Simulation summary

Within LDA, hexagonal intermetallic Co4InTl [P-6m2] is found to have a N(E) within ~0.2 eV of EF of 1.817 states/eV per atom, a spin polarisation near the Fermi level of -66.55 % and a maximum local spin moment of 1.296 μ_B. Within r²SCAN, cubic Cs2KInI6 (cesium potassium indium iodide) [Fm-3m] is found to have a calculated minimum direct band gap of 1.718 eV. trigonal B2NSb [P3m1] (pressurized to 2 GPa) was studied in LDA (remark: doubtful: the average over energy may be far from the value at the Fermi level itself, and can even change the other way), where its N(E) within ~0.4 eV of EF equals 0.252 states/eV per atom. Within GGA-PBE, orthorhombic potassium metaniobate (KNbO3) [Amm2] ([001]–[010] shear strain: +1.5%) is found to have a calculated minimum direct band gap of 3.027 eV. tetragonal AgCuMn2Sb2 (silver copper manganese antimonide) [P-4m2] was studied in LDA, where its N(E) within ~0.2 eV of EF equals 0.609 states/eV per atom and its maximum local spin moment equals 3.308 μ_B. orthorhombic Si4CGe3 [Amm2] (under uniaxial strain of -0.8% in the [010] direction) was studied in PET-OMat-S (machine-learned potential), where its volume per atom equals 18 Å^3/atom. hexagonal intermetallic ZrCrTl [P63/mmc] was studied in GGA-PBE, where its volume per atom equals 20 Å^3/atom. trigonal TiWN (titanium tungsten nitride) [P31m] ((0001) in-plane biaxial strain of -2.4%) was studied in r²SCAN, where its calculated band-gap energy equals 0.0 eV. Within MS2, hexagonal TaTi4N5 (tantalum titanium nitride) [P-6m2] is found to have a net magnetic moment μ of 0.3 Bohr magnetons per atom. Within LDA, K2SeO [P63mc] (+0.8% uniaxial strain along [0001]) is found to have a calculated band-gap energy of 0.7 eV. Within LDA, trigonal Sn3Si3CGe5 [P3m1] is found to have a volume per atom of 22 Å^3/atom. Within GGA-PBE, Ruddlesden-Popper Sr2ZrO4 (pressurized to 12 GPa) (remark: doubtful) is found to have an electron band mass of 0.49 m_e. wurtzite boron monoarsenide ((0001) in-plane biaxial strain of -1%) was studied in HSE06@PBE, where its calculated band-gap energy equals 1.9 eV. Experimentally, unstrained BAs (F-43m) has a band gap of 1.8 eV (approximate value). trigonal HfSSe [P-3m1] (pressurized to 8 GPa) was studied in rev-vdW-DF2, where its calculated band-gap energy equals 0.0 eV. L12 Pt3Sn [Pm-3m] was studied in r²SCAN, where its N(E) within ~0.2 eV of EF equals 0.275 states/eV per atom and its average electron speed at the Fermi level equals 3.128 10⁵ m/s. hexagonal ordered Si0.5Ge0.5 [P-6m2] ((10-10) in-plane biaxial strain of +2.4%) was studied in GFN1-xTB (tight binding), where its lowest optical phonon frequency at Γ (imaginary shown as negative) equals 49.55 cm^-1. Within MACE-MPA-0 (machine-learned potential), tetragonal NaLaHf2O6 (sodium lanthanum hafnium oxide) [P4/mmm] is found to have a lowest optical phonon frequency at Γ (imaginary shown as negative) of -71.80 cm^-1. Within PET-OMat-S+D3(BJ) (machine-learned potential), rhombohedral ordered Sc0.5In0.5N [R-3m] is found to have a stiffness matrix element C44 of 86.08 GPa, a Voigt-Reuss-Hill Poisson ratio ν_VRH of 0.252, a polycrystalline longitudinal sound velocity of 6.963 km/s, a transverse wave speed cT in a polycrystalline solid of 4.012 km/s and a θD from the mean sound velocity of 580.0 K. Within PET-OMAD-S (machine-learned potential), monoclinic SnSi2CGe2 [Cm] is found to have a volume per atom of 19 Å^3/atom. trigonal HfReS2Se2 [P3m1] ((0001) in-plane biaxial strain of -1.5%) was studied in PBE+D3(BJ), where its N(E) within ~0.2 eV of EF equals 0.573 states/eV per atom, its energy relative to the unstrained structure equals 6.582 meV/atom and its half-trace of the in-plane stress tensor (compression negative) equals -3.262 GPa. orthorhombic AlGa2N3 (aluminum gallium nitride) [Cmc21] was studied in HSE06@PBE, where its calculated band-gap energy equals 4.0 eV. Measurements on AlGa2N3 (alloy, P63mc) find a band gap of 4.09 eV (film, photoluminescence peak). A 2D form of WReS4 (tungsten rhenium sulfide) was studied in r²SCAN, where its N(E) within ~0.2 eV of EF equals 0.525 states/eV per atom. tetragonal Cu2TlSe2 (copper thallium selenide) [I4/mmm] was studied in revPBE, where its volume per atom equals 23 Å^3/atom. Within PBE+D3(BJ), trigonal Ca6O4SeS [P-3m1] is found to have an electron band mass of 0.46 m_e.